According to LDA, MgZnC (space group F-43m) (1/1 SL) has a K0 of 131 GPa.

According to PET-OMat-S (machine-learned potential), ordered CaRhSi0.5Ge0.5N (space group P2_1/m) (2/2 SL) has a K0 of 110 GPa.

At the PET-MAD-S 1.6 (machine-learned potential) level, CuAu-ordered CuInS2 shows a K0 of 71 GPa. When CuInS2 (I-42d) is measured, the bulk modulus is 75 GPa.

According to HSE, Heusler TaCo2Al has a K0 of 197 GPa.

According to r²SCAN, NbVFe (space group Pmmn) (2/2 SL) has a K0 of 217 GPa.

According to PET-OMat-S (machine-learned potential), ZrIr2Cu (space group P4/mmm) has a K0 of 211 GPa.

At the MACE-MPA-0 (machine-learned potential) level, MnCdSe2 (space group P-6m2) (2/2 SL) (remark: not the ground state) shows a K0 of 61 GPa.

According to PET-OMat-S (machine-learned potential), LaWN2 (space group P4/mmm) has a K0 of 169 GPa.